DFT results

MgZnGeO4 in Imma, +2% axial strain in the [100] direction
functional: HSE06@PBE
calculated min. direct gap: 3.816 eV

ordered Cd0.5Zn0.5O in P3m1
functional: HSE
calculated min. direct gap: 1.474 eV

V3PdZn8 in P4/mmm
functional: r²SCAN
remark: not the ground state; doubtful: it includes the strain energy of another functional's geometry
ΔHf: -0.11 eV/atom

BiSb5Se2Te7, 2D slab
functional: LAK
hole eff. mass (directional harmonic avg.): 0.416 m0

NiCoIrAl3 in P4mm
functional: r²SCAN
remark: doubtful: it includes the strain energy of another functional's geometry
ΔHf: -0.77 eV/atom

In3Te2S in P-3m1, under biaxial strain of -0.75% in the (0001) plane
functional: r²SCAN
density of electronic states g(E) within roughly 0.2 eV on either side of the Fermi level: 0.407 states/eV per atom
strain energy: 0.628 meV per atom
average in-plane normal stress (+ tensile, − compressive): -0.508 GPa

t-ZrO2, under biaxial strain of -4.5% in the (100) plane, other dimensions fixed
functional: RPBE
average electron effective mass: 0.78 m0

Ba in Im-3m
functional: WC
remark: doubtful
Fermi velocity averaged over the Fermi surface: 3.392 10⁵ m/s

AsSbSeTe2 in Cm
functional: PBE+D3(BJ)
⟨d⟩ from the As site to its 5 NNs: 2.860 Å

Hf4WC5 in R-3m
functional: GGA-PBEsol
mass per unit volume: 13.55 g/cm³
avg. NN distance rNN: 2.259 Å
a: 3.212 Å
c lattice constant: 39.41 Å
⟨d⟩ from the Hf site to its 6 NNs: 2.290 Å

Ge2ZrTiO6 in R3m
functional: GGA-PBE
remark: doubtful: it includes the strain energy of another functional's geometry
ΔHf: -2.30 eV/atom

calcite-type InBO3 in R-3c
functional: LDA
wavenumber of the lowest-lying optical phonon at the Brillouin zone centre (negative if imaginary): 152.5 cm^-1

PtOTe in P3m1
functional: rev-vdW-DF2
density of electronic states g(E) within roughly 0.2 eV on either side of the Fermi level: 0.096 states/eV per atom

Mo3Ir in Pm-3n, under biaxial strain of -1.5% in the (110) plane
functional: PET-OMat-S (machine-learned potential)
cell volume per atom: 15.3 Å³/atom

Ca2SiO4 in P21/c, -1.5% uniaxial strain along [100]
functional: MACE-MPA-0+D3(BJ) (machine-learned potential)
cell volume per atom: 13.5 Å³/atom
lab value: unstrained Ca2SiO4 (P21/c): volume 12.32 Å³/atom (diffraction)

YAP (YAlO3)
functional: GGA-PBEsol
a: 5.328 Å
cell parameter along the b axis: 7.364 Å
c lattice constant: 5.163 Å
mass per unit volume: 5.374 g/cm³
avg. NN distance rNN: 1.970 Å
minimum first-shell coordination distance d_min of Y: 2.240 Å
lab value: a = 3.68 Å (perovskite, cubic or pseudocubic cell, on the paper's own axes), density 5.35 g/cm³ (orthorhombic, single crystal, undoped)